DFT results

r²SCAN+D3(BJ) predicts that C17H15PO4 [P1] has a crystal density of 1.522 g/cm³, a mean nearest-neighbour (NN) spacing of 1.142 Å, a lattice parameter along the a axis of 5.482 Å, a unit-cell edge length b of 7.689 Å, a cell length c of 8.445 Å and a mean P-site bond distance (CN = 2) of 1.472 Å. r²SCAN predicts that C15 HfNi2 [Fd-3m] has a crystal density of 12.19 g/cm³, a mean nearest-neighbour (NN) spacing of 2.564 Å, a lattice parameter along the a axis of 6.858 Å and a mean Hf-site bond distance (CN = 16) of 2.875 Å. Experiment gives it a = 6.906 Å (diffraction). PBEsol gives Mn5NiCu4 [P3m1] (remark: not the ground state) a crystal density of 8.940 g/cm³, a mean nearest-neighbour (NN) spacing of 2.441 Å, a lattice parameter along the a axis of 2.472 Å, a cell length c of 20.63 Å and a mean Mn-site bond distance (CN = 12) of 2.477 Å. r²SCAN predicts that MgZrBi [P4/nmm] has a crystal density of 7.369 g/cm³, a mean nearest-neighbour (NN) spacing of 3.017 Å, a lattice parameter along the a axis of 4.399 Å, a cell length c of 7.556 Å and a mean Zr-site bond distance (CN = 12) of 3.155 Å. rev-vdW-DF2 predicts that HfZrSn2S4Se4 [C2/m] has a crystal density of 5.510 g/cm³, a mean nearest-neighbour (NN) spacing of 2.638 Å, a lattice parameter along the a axis of 24.77 Å, a unit-cell edge length b of 3.722 Å, a cell length c of 6.441 Å and a conventional unit cell angle β of 105.0 deg. r²SCAN predicts that Mg4BC [P-3m1, #164] (P-3m1 order with 0% unlike pairs) has a crystal density of 2.226 g/cm³, a mean nearest-neighbour (NN) spacing of 2.398 Å, a lattice parameter along the a axis of 3.005 Å and a cell length c of 22.89 Å. PBEsol gives V2FeNi5 [Cmmm, #65] a crystal density of 8.659 g/cm³, a mean nearest-neighbour (NN) spacing of 2.442 Å, a lattice parameter along the a axis of 4.907 Å, a unit-cell edge length b of 7.215 Å, a cell length c of 4.888 Å and a mean Ni-site bond distance (CN = 12) of 2.483 Å. r²SCAN+rVV10 gives Bi3GaS3Te3 [Pm] a crystal density of 6.549 g/cm³, a mean nearest-neighbour (NN) spacing of 2.677 Å, a lattice parameter along the a axis of 7.129 Å, a unit-cell edge length b of 4.118 Å, a cell length c of 10.63 Å and a conventional unit cell angle β of 107.2 deg.